{"formula": "Rh3CuGa2", "sg": "P-3m1", "case": "neutral Cu vacancy", "xc": "DFT (r2SCAN)", "vacancy-induced change in total magnetic moment [Bohr magnetons]": 0.00}
{"formula": "Ca3Os4Si4", "sg": "I4/mmm", "xc": "DFT (r2SCAN)", "enthalpy of formation [eV atom⁻¹]": -0.56}
{"formula": "Cs2AgYBr4Cl2", "sg": "I4/mmm", "xc": "r2SCAN+rVV10", "volume [Å³ per atom]": 33.2}
{"formula": "MnCoRuSn intermetallic", "sg": "F-43m", "xc": "DFT (r2SCAN)", "modulus of rigidity [GPa]": 83, "modulus of elasticity in tension [GPa]": 214}
{"formula": "BaSi2O5 (barium disilicate)", "sg": "Cmce", "xc": "DFT (r2SCAN)", "modulus of rigidity [GPa]": 37, "modulus of elasticity in tension [GPa]": 100}
{"formula": "magnesium zinc beryllium telluride (MgZn2Be3Te6)", "sg": "C2", "xc": "r2SCAN+rVV10", "volume [Å³ per atom]": 25.9}
{"formula": "La2HgO2Te2(001) slab", "sg": "P4_2/nmc", "xc": "DFT (r2SCAN)", "remark": "may be polar", "γ_surf [J/m²]": 0.97}
{"formula": "thallium chromium selenide (Tl3CrSe3)", "sg": "P2_1/m", "xc": "hybrid DFT (HSE06)", "calculated band-gap energy [eV]": 0.34}
{"formula": "Te2Se", "sg": "P-3m1", "xc": "r2SCAN+rVV10", "mass density [g/cm^3]": 6.53, "decomposition energy (negative if stable) [meV per atom]": 83, "cohesive energy [eV atom⁻¹]": 2.51, "N(E_F) [per eV per atom]": 0.29}
{"formula": "Ba3H5I", "sg": "Cmcm", "case": "(021) surface", "xc": "DFT (r2SCAN)", "γ_surf [J/m²]": 0.38}
{"formula": "cesium zinc aluminum telluride (CsZn2AlTe4)", "sg": "Ima2", "xc": "HSE06+D3", "net spin moment [μB/atom]": 0.00}
{"formula": "Cd2PCl", "sg": "I-42d", "xc": "DFT (r2SCAN)", "volume [Å³ per atom]": 27.9}
{"formula": "BeAl2O4 (beryllium aluminium oxide)", "sg": "Pnma", "observed": "density = 3.73 g/cm³ (chrysoberyl, alexandrite variety)", "xc": "r2SCAN+U", "mass density [g/cm^3]": 3.71}
{"formula": "Rb12Cu4ZnNb6Te24", "sg": "C2", "xc": "r2SCAN+rVV10", "mass density [g/cm^3]": 4.75, "decomposition energy (negative if stable) [meV per atom]": 37, "cohesive energy [eV atom⁻¹]": 3.50, "N(E_F) [per eV per atom]": 0.22}
{"formula": "CuInSi2As4", "sg": "I-4", "xc": "r2SCAN+rVV10", "enthalpy of formation [eV atom⁻¹]": -0.17}
{"formula": "cesium aluminum thorium selenide (Cs23AlTh12Se36)", "sg": "Cm", "xc": "HSEsol", "calculated band-gap energy [eV]": 1.54}
{"formula": "SrO (strontium monoxide)", "sg": "P2_1/c", "observed": "SrO (Fm-3m): smallest direct gap = 5.79 eV (at X, at an unstated temperature, by optical measurements, on a single crystal)", "xc": "hybrid DFT (HSE06)", "calculated E_g (direct) [eV]": 4.00}
{"formula": "Ti2Ir intermetallic", "sg": "I4/mmm", "case": "(102) face", "xc": "DFT (r2SCAN)", "vacuum work function [eV]": 3.93}
{"formula": "MnFeCo6 intermetallic", "sg": "Amm2", "xc": "DFT (r2SCAN)", "K_0 [GPa]": 191}
{"formula": "Li2TeO4", "sg": "C2/c", "xc": "G0W0 from r2SCAN (with r2SCAN's spin-orbit coupling added)", "calculated minimum direct band gap (G0W0+SOC) [eV]": 5.29, "calculated ΔE_g (direct minus fundamental, SOC-corrected G0W0) [eV]": 0.03}
{"formula": "C49 hafnium digermanide(131) slab", "xc": "DFT (r2SCAN)", "remark": "on (131), next to Ge and Hf", "r2SCAN H2(g) dissociative chemisorption barrier [eV]": 0.09, "energy barrier for H2 dissociation from the molecularly adsorbed state (r²SCAN) [eV]": 0.53, "r²SCAN transition state energy for dissociative chemisorption of H2 [eV]": 0.09, "H2 dissociated-state energy with the fragments next to each other (r2SCAN meta-GGA) [eV]": -0.20}
{"formula": "BeAl2SiP4", "sg": "I-42m", "xc": "DFT (r2SCAN)", "volume [Å³ per atom]": 18.6}
{"formula": "laurionite-type barium hydroxide iodide", "xc": "hybrid DFT (HSE06)", "calculated E_g (direct) [eV]": 5.27, "calculated energy gap including spin-orbit interaction [eV]": 4.95}
{"formula": "TiSeS", "sg": "P2_1/m", "xc": "r2SCAN+rVV10", "enthalpy of formation [eV atom⁻¹]": -1.41}